Simulation summary

Formula, Space group, System, Theory, Remark, Calculated band gap [eV], lab value
Cr3Si-type Nb3Si, -, "-2.25% biaxial strain in the (001) plane, other dimensions held", HSE06 hybrid DFT, -, 0.00, "unstrained Nb3Si (A15, Pm-3n): band gap = 0 eV (a metal, no gap)"
AsCsNa2, No. 166, -, PBEsol+D3, -, 0.21, -
C18H10F3NO6S4, No. 2, at 2 GPa, r²SCAN+D3(BJ), -, 1.07, -
Y6Rh2Al5InGe4, Amm2, -, DFT (PBEsol), -, 0.00, -
Ga4La3Pd4, No. 71, on the lattice of La3Pd4Si4, HSE06 hybrid DFT, -, 0.00, -
AgBaBi2Cu, No. 129, -, HSE06 hybrid DFT, -, 0.00, -
C5H5Cl3GaN, No. 14, -, r²SCAN+D3(BJ), -, 4.43, -
Co5CuMo2, No. 38, -, DFT (PBEsol), -, 0.00, -
C4H8N3O4As, No. 1, at 1 GPa, HSE06+D3(BJ), -, 4.54, -
Mg3N2, P-3m1, "+3% biaxial strain in the (11-20) plane, other dimensions held", BLYP, -, 1.35, unstrained Mg3N2 (Ia-3): band gap = 2.8 eV
BaBiN3, No. 221, -, HSE06 hybrid DFT, -, 0.00, -
MgPd2Zn, No. 123, P4/mmm order with 33% unlike pairs, DFT (PBEsol), -, 0.00, -
AlGaN4Sc2, No. 82, -, DSH, -, 4.63, -
Co4RhS8V, No. 160, -, HSE06 hybrid DFT, -, 0.00, -
O4Sn3, No. 14, -1.5% biaxial strain in the (100) plane, SG4, -, 1.60, "O4Sn3 (P21/c): band gap = 2.46 eV (powder, nanostructure, UV-vis diffuse reflectance)"
AlGa6Mg, No. 123, at 10 GPa, M06-SX, -, 0.00, -
Pt3Al, Pm-3m, "+1.6% biaxial strain in the (110) plane, other dimensions held", MN12-SX, -, 0.00, -
GeSiV2, No. 225, at 12 GPa, DFT (PBEsol), -, 0.00, -
Al2NiPt, No. 123, P4/mmm order with 67% unlike pairs, r2SCAN meta-GGA, -, 0.00, -
Ca2N, No. 166, -, r²SCAN+rVV10, -, 0.00, -
Ge6SnTe8, No. 148, -, DFT-LDA, -, 0.00, -
As4BeGeSiZn, No. 1, -, GW (G₀W₀@r²SCAN), -, 1.41, -
Al4NP2Sb, No. 46, -, HSE06 hybrid DFT, -, 0.00, -
Au2NpSn2, No. 139, -, PBEsol+SOC, not the ground state, 0.00, -
PtRh5TaTi, No. 25, -, HSE06 hybrid DFT, -, 0.00, -
CoFe4Pb2, No. 166, -, DFT (PBEsol), -, 0.00, -
Ca2HfIr4Nb3, No. 21, at 2 GPa, DFT (PBEsol), -, 0.00, -
Cu2Se, No. 164, -, r2SCAN meta-GGA, -, 0.00, "Cu2Se (phase not stated): band gap = 1.2 eV (298 K, direct)"
SnTi3, No. 221, -1.2% biaxial strain in the (110) plane, HSE06 hybrid DFT, -, 0.00, -
YCuSnS3, P21/m, "+3% biaxial strain in the (001) plane, other dimensions held", DD-RSH-CAM+SOC, -, 2.34, -
Ag6AlGa3, Cm, -, r2SCAN meta-GGA, -, 0.00, -
AgBa4CuO8, No. 65, -, SOGGA, -, 0.00, -